Calculated properties

## Mo5B2Si [I4/mcm], -2.4% biaxial strain in the (001) plane
DFT (PBEsol) results
volume: 12.1 Å³/atom
measured: unstrained Mo5B2Si (I4/mcm): volume 12.47 Å³/atom (diffraction)

## tetragonal Pb2BiAsO6 [P4/mmm]
DFT-LDA results
density of states at the Fermi level: 0.185 states/eV per atom

## quartz (silicon dioxide) [P3_121]
non-SCC DFTB (tight binding) results
lowest optical phonon at the zone centre (negative if imaginary): 110.6 cm⁻¹

## ZnGeN2 [R-3m], +0.5% biaxial strain in the (10-10) plane
DFT (PBEsol) results
mean electron effective mass: 0.43 m_e

## CaCdAsI [Pmm2], +3% uniaxial strain along [001], other dimensions held
HSE06@PBE results
computed smallest direct gap: 2.001 eV

## monoclinic TiGeN2O [Cc]
DFT (r2SCAN) results
hole mass (harmonic mean over directions): 2.073 m_e

## cubic Tl3VSe4 [I-43m], -4.5% biaxial strain in the (001) plane, other dimensions held
DFT (PBEsol) results
energy relative to the unstrained cell: 29.26 meV/atom
mean in-plane stress, positive in tension: -3.927 GPa

## rhombohedral HfSn3S8 [R-3m], +1.5% biaxial strain in the (0001) plane
DFT (PBEsol) results
mean electron effective mass: 0.44 m_e

## monoclinic ordered Sn0.5Si0.5O2 [C2], -0.8% uniaxial strain along [010]
DFT (PBEsol) results
mean electron effective mass: 0.63 m_e

## cubic Zr3Cu2Zn [Fd-3m], at 6 GPa
DFT (PBEsol) results
density of states within about 0.4 eV of the Fermi level: 0.956 states/eV per atom

## LaAl2BiO6 [R32], on the lattice of LaRu2BiO6
DFT (PBEsol) results
mean distance to the nearest neighbour: 2.095 Å
mean distance from the Al site to its 6 nearest neighbours: 1.997 Å

## tetragonal BaLaGaO4 [I4mm]
DFT (PBE) results
bulk modulus: 113 GPa